Simulation summary

Formula & Space group & Case & Method & Remark & Result & measured \\
\hline
TaGe & #109 & - & PBE & - & C13 119.2 GPa; C33 201.8 GPa; C44 34.39 GPa; Poisson's ratio (Voigt–Reuss–Hill average) 0.378 & - \\
PbSi4C3Ge2 & #156 & - & PBEsol & - & density 5.613 g/cm³; a 3.144 Å; unit cell dimension c 17.31 Å & - \\
LiMg14Hf & #38 & - & revPBE & doubtful: it includes the strain energy of another functional's geometry & E_form 0.05 eV/atom & - \\
CaMnIrP2 & #119 & lattice parameters set to CaMnCoP2 values & PBE & - & mean density of states in a window of roughly ±0.2 eV centred on E_F 0.555 states/eV per atom & - \\
LaCu2 & #191 & - & PBEsol & - & a 4.272 Å; unit cell dimension c 3.741 Å; density 7.472 g/cm³; mean NN distance 2.676 Å & a = 4.346, c = 3.807 Å (diffraction) \\
NiAs-type MnTe & - & (0001) plane strained biaxially by +1.6% & SCAN & - & calculated bandgap 0.61 eV & unstrained MnTe (hexagonal, P63/mmc): optical gap = 1.25 eV (300 K, optical absorption and reflection) \\
ordered Mg0.5Cd0.5Te & #160 & (0001) plane strained biaxially by -2% & GLLB-SC & - & directional harmonic mean hole mass ⟨1/m_h*⟩⁻¹ 0.315 m0 & - \\
Ga4C & #215 & - & rev-vdW-DF2 & - & lowest q = 0 optical phonon frequency ν_opt (minus sign if imaginary) 37.64 cm-1 & - \\
ordered InTe0.5S0.5 & #69 & - & PET-MAD-S 1.6 (machine-learned potential) & - & E_form -0.47 eV/atom & - \\
NbW2IrO8 & #65 & [100]–[010] shear strain: +1.12% & PET-OMAD-S (machine-learned potential) & - & strain energy -0.068 meV atom⁻¹; τ_shear 0.220 GPa & - \\
AsSbSeTe2 & #44 & - & revTPSS & doubtful: it includes the strain energy of another functional's geometry & E_form 0.08 eV/atom & - \\
PdSe & #225 & - & optB86b-vdW & - & mean density of states in a window of roughly ±0.2 eV centred on E_F 0.565 states/eV per atom; avg. Fermi velocity v_F 9.537 10⁵ m/s & - \\